First-principles data

According to MACE-MPA-0+D3(BJ) (machine-learned potential), Bi1 Sb1 Te2 (space group P3m1, no. 156) has a shear modulus (Hill average) of 17.35 GPa, a Young's modulus (Hill average) of 45.50 GPa, an elastic constant C11 of 66.51 GPa, an elastic constant C12 of 23.92 GPa, an elastic constant C13 of 32.36 GPa and an elastic constant C33 of 51.90 GPa. According to PBEsol, In1 N4 Sc2 Y1 (space group I4/mmm, no. 139) has a shear modulus (Hill average) of 122.2 GPa, a Young's modulus (Hill average) of 301.7 GPa, an elastic constant C11 of 342.1 GPa, an elastic constant C12 of 100.2 GPa and an elastic constant C13 of 120.2 GPa. According to SevenNet-l3i5 (machine-learned potential), Cr1 O6 Pb2 Ti1 (space group P4/mmm, no. 123) has a shear modulus (Hill average) of 67.67 GPa, a Young's modulus (Hill average) of 177.1 GPa, an elastic constant C11 of 241.6 GPa, an elastic constant C12 of 129.3 GPa, an elastic constant C13 of 116.4 GPa and an elastic constant C33 of 194.9 GPa. According to PET-OMat-S (machine-learned potential), O8 Ti2 V1 W1 (space group C2/m, no. 12) has a shear modulus (Hill average) of 89.27 GPa, a Young's modulus (Hill average) of 234.1 GPa, a Poisson's ratio (Hill average) of 0.311, a longitudinal speed of sound in a polycrystal of 7.550 km/s, a transverse speed of sound in a polycrystal of 3.954 km/s and an elastic Debye temperature of 590.0 K. At the MACE-MPA-0 (machine-learned potential) level, Ge1 Mg4 O8 Si1 (space group C2/m, no. 12) shows a shear modulus (Hill average) of 78.54 GPa, a Young's modulus (Hill average) of 199.8 GPa, a Poisson's ratio (Hill average) of 0.272, a longitudinal speed of sound in a polycrystal of 8.193 km/s, a transverse speed of sound in a polycrystal of 4.587 km/s and an elastic Debye temperature of 697.4 K. At the GFN1-xTB (tight binding) level, As1 Ga2 P1 (space group P3m1, no. 156) shows a shear modulus (Hill average) of 33.45 GPa, a Young's modulus (Hill average) of 85.31 GPa, an elastic constant C11 of 111.5 GPa, an elastic constant C12 of 46.41 GPa, an elastic constant C13 of 29.97 GPa and an elastic constant C33 of 133.0 GPa. According to PBEsol, NaInF4 (space group R-3m) has a shear modulus (Hill average) of 26.34 GPa, a Young's modulus (Hill average) of 69.39 GPa, an elastic constant C11 of 114.3 GPa, an elastic constant C12 of 66.51 GPa and an elastic constant C13 of 36.46 GPa. According to PBEsol, Ge1 S1 Sn1 Te1 (space group R3m, no. 160) has a shear modulus (Hill average) of 27.19 GPa, a Young's modulus (Hill average) of 67.31 GPa, an elastic constant C11 of 93.19 GPa, an elastic constant C12 of 25.10 GPa and an elastic constant C13 of 27.80 GPa. According to MACE-MPA-0 (machine-learned potential), Mg1 Pd2 Ti1 (space group P4/mmm, no. 123) has a shear modulus (Hill average) of 26.97 GPa, a Young's modulus (Hill average) of 73.12 GPa, an elastic constant C11 of 94.61 GPa, an elastic constant C12 of 71.32 GPa, an elastic constant C13 of 83.74 GPa and an elastic constant C33 of 107.3 GPa. According to TPSS, O3 Pb1 Zr1 (space group Pm$\bar{3}$m, no. 221) (at the lattice parameters of PbTiO$_{3}$) has a shear modulus (Hill average) of 117.5 GPa, a Young's modulus (Hill average) of 314.3 GPa, an elastic constant C11 of 628.6 GPa, an elastic constant C12 of 168.0 GPa and an elastic constant C44 of 72.29 GPa. At the PET-MAD-S 1.6 (machine-learned potential) level, TaMo (space group Pm-3m) shows a shear modulus (Hill average) of 76.37 GPa, a Young's modulus (Hill average) of 201.1 GPa, an elastic constant C11 of 310.4 GPa, an elastic constant C12 of 119.2 GPa, an elastic constant C44 of 65.70 GPa and a Poisson's ratio (Hill average) of 0.317. According to MACE-MPA-0 (machine-learned potential), Ge1 Hf2 O6 (space group P$\bar{3}$m1, no. 164) has a shear modulus (Hill average) of 94.90 GPa, a Young's modulus (Hill average) of 250.5 GPa, an elastic constant C11 of 362.9 GPa, an elastic constant C12 of 158.5 GPa, an elastic constant C13 of 192.7 GPa and an elastic constant C33 of 281.5 GPa. At the AM05 level, S1 Sn5 Te4 (space group I4/mmm, no. 139) shows a shear modulus (Hill average) of 28.64 GPa, a Young's modulus (Hill average) of 72.02 GPa, an elastic constant C11 of 82.92 GPa, an elastic constant C12 of 55.31 GPa, an elastic constant C13 of 7.70 GPa and an elastic constant C33 of 138.0 GPa. At the PET-OMat-S (machine-learned potential) level, Sc3AlGe (space group Pm-3m) shows a shear modulus (Hill average) of 38.15 GPa, a Young's modulus (Hill average) of 94.42 GPa, an elastic constant C11 of 165.8 GPa, an elastic constant C12 of 7.00 GPa, an elastic constant C44 of 22.23 GPa and a Poisson's ratio (Hill average) of 0.237. At the PET-OMAD-S (machine-learned potential) level, TiN (space group Fm-3m) (on the lattice of ZrN) shows a shear modulus (Hill average) of 83.25 GPa, a Young's modulus (Hill average) of 197.3 GPa, an elastic constant C11 of 166.1 GPa, an elastic constant C12 of 73.52 GPa, an elastic constant C44 of 123.2 GPa and a Poisson's ratio (Hill average) of 0.185. Experiment gives unstrained TiN (NaCl type, Fm-3m) a Young's modulus of 390 GPa. Experiment gives unstrained TiN (cubic, Fm-3m) a shear modulus of 192 GPa and a Poisson's ratio of 0.19. At the SevenNet-l3i5 (machine-learned potential) level, Ag3 Bi2 S6 Sb1 (space group P$\bar{3}$m1, no. 164) shows a shear modulus (Hill average) of 14.71 GPa, a Young's modulus (Hill average) of 40.87 GPa, an elastic constant C11 of 93.80 GPa, an elastic constant C12 of 54.73 GPa, an elastic constant C13 of 49.76 GPa and an elastic constant C33 of 67.80 GPa. According to rigid-ion Morse (force field), ZnSc2O4 (space group Fd-3m) has a shear modulus (Hill average) of 75.79 GPa, a Young's modulus (Hill average) of 197.6 GPa, an elastic constant C11 of 251.8 GPa, an elastic constant C12 of 125.5 GPa, an elastic constant C44 of 85.57 GPa and a Poisson's ratio (Hill average) of 0.303. According to PET-MAD-S 1.6 (machine-learned potential), Al2 N1 P1 (space group P3m1, no. 156) has a shear modulus (Hill average) of 67.25 GPa, a Young's modulus (Hill average) of 170.6 GPa, an elastic constant C11 of 201.2 GPa, an elastic constant C12 of 71.01 GPa, an elastic constant C13 of 73.93 GPa and an elastic constant C33 of 272.6 GPa. At the PET-OMat-S+D3(BJ) (machine-learned potential) level, InGa5As3P3 (space group P3m1) shows a shear modulus (Hill average) of 39.03 GPa, a Young's modulus (Hill average) of 98.51 GPa, an elastic constant C11 of 121.4 GPa, an elastic constant C12 of 46.49 GPa, an elastic constant C13 of 33.00 GPa and an elastic constant C33 of 153.7 GPa. According to PET-OMat-S (machine-learned potential), Cs$_{2}$NaInF$_{6}$ double perovskite has a shear modulus (Hill average) of 16.95 GPa, a Young's modulus (Hill average) of 43.37 GPa, an elastic constant C11 of 50.47 GPa, an elastic constant C12 of 23.87 GPa, an elastic constant C44 of 19.94 GPa and a Poisson's ratio (Hill average) of 0.279. At the PET-OMat-S (machine-learned potential) level, Hf1 N2 Zr1 (space group P$\bar{6}$m2, no. 187) shows a shear modulus (Hill average) of 140.5 GPa, a Young's modulus (Hill average) of 352.1 GPa, an elastic constant C11 of 451.0 GPa, an elastic constant C12 of 143.8 GPa, an elastic constant C13 of 116.7 GPa and an elastic constant C33 of 479.0 GPa. At the PBEsol level, Ag1 O3 W1 (space group Pm$\bar{3}$m, no. 221) shows a shear modulus (Hill average) of 59.90 GPa, a Young's modulus (Hill average) of 166.1 GPa, an elastic constant C11 of 472.6 GPa, an elastic constant C12 of 128.6 GPa, an elastic constant C44 of 24.01 GPa and a Poisson's ratio (Hill average) of 0.386. At the MACE-MPA-0 (machine-learned potential) level, As3 O12 Rb1 Sn2 (space group R$\bar{3}$, no. 148) shows a shear modulus (Hill average) of 35.80 GPa, a Young's modulus (Hill average) of 85.84 GPa, an elastic constant C11 of 77.14 GPa, an elastic constant C12 of 15.42 GPa, an elastic constant C13 of 35.78 GPa and an elastic constant C33 of 121.0 GPa. At the PBEsol level, Ga2 P1 Sb1 (space group P$\bar{4}$m2, no. 115) (at the lattice parameters of In$_{2}$PSb) (remark: doubtful) shows a shear modulus (Hill average) of 26.07 GPa, a Young's modulus (Hill average) of 53.92 GPa, an elastic constant C11 of 55.15 GPa, an elastic constant C12 of -0.89 GPa, an elastic constant C13 of 3.00 GPa and an elastic constant C33 of 53.18 GPa. At the PET-OMat-S (machine-learned potential) level, Ru4IrNi3 (space group Fmm2) shows a shear modulus (Hill average) of 111.6 GPa, a Young's modulus (Hill average) of 292.4 GPa, a Poisson's ratio (Hill average) of 0.310, a longitudinal speed of sound in a polycrystal of 5.714 km/s, a transverse speed of sound in a polycrystal of 2.995 km/s and an elastic Debye temperature of 425.3 K. At the PBE level, baddeleyite-type HfO$_{2}$ shows a shear modulus (Hill average) of 98.80 GPa, a Young's modulus (Hill average) of 255.2 GPa, a Poisson's ratio (Hill average) of 0.292, a longitudinal speed of sound in a polycrystal of 5.801 km/s and a transverse speed of sound in a polycrystal of 3.146 km/s. In the lab, it shows a shear modulus of 109.2 GPa (powder, sonic resonance at room temperature) and a Young's modulus of 240 GPa (monoclinic, 298 K). In the lab, HfO2 (phase not stated) shows a Poisson's ratio of 0.25 (bulk value). According to PET-OMAD-S (machine-learned potential), Mo1 O4 Zr1 (space group P2$_{1}$, no. 4) has a shear modulus (Hill average) of 81.63 GPa and a Young's modulus (Hill average) of 215.0 GPa. At the PET-OMat-S (machine-learned potential) level, B8 Mo1 Ta1 Zr2 (space group Pmmm, no. 47) shows a shear modulus (Hill average) of 203.3 GPa, a Young's modulus (Hill average) of 482.6 GPa, a Poisson's ratio (Hill average) of 0.187, a longitudinal speed of sound in a polycrystal of 8.198 km/s, a transverse speed of sound in a polycrystal of 5.087 km/s and an elastic Debye temperature of 785.2 K. At the SevenNet-l3i5 (machine-learned potential) level, Al4 Cu1 Ni1 (space group P4/mmm, no. 123) shows a shear modulus (Hill average) of 40.78 GPa, a Young's modulus (Hill average) of 108.9 GPa, an elastic constant C11 of 199.1 GPa, an elastic constant C12 of 61.31 GPa, an elastic constant C13 of 84.70 GPa and an elastic constant C33 of 137.6 GPa. At the GFN1-xTB (tight binding) level, Ge5 Si1 (space group P2/m, no. 10) shows a shear modulus (Hill average) of 34.51 GPa, a Young's modulus (Hill average) of 89.03 GPa, a Poisson's ratio (Hill average) of 0.290, a Vickers hardness (empirical estimate) of 5.211 GPa, a longitudinal speed of sound in a polycrystal of 5.079 km/s and a transverse speed of sound in a polycrystal of 2.763 km/s. According to PET-OMat-S (machine-learned potential), Hf2 Nb1 Si4 Ti1 (space group Pmmm, no. 47) has a shear modulus (Hill average) of 46.66 GPa, a Young's modulus (Hill average) of 125.3 GPa, a Poisson's ratio (Hill average) of 0.342, a longitudinal speed of sound in a polycrystal of 5.045 km/s, a transverse speed of sound in a polycrystal of 2.470 km/s and an elastic Debye temperature of 324.1 K. At the PBEsol level, Mg3ZnO4 (space group Cmmm) shows a shear modulus (Hill average) of 107.0 GPa, a Young's modulus (Hill average) of 264.5 GPa and an energy relative to the C2/m structure of 0.79 meV/atom.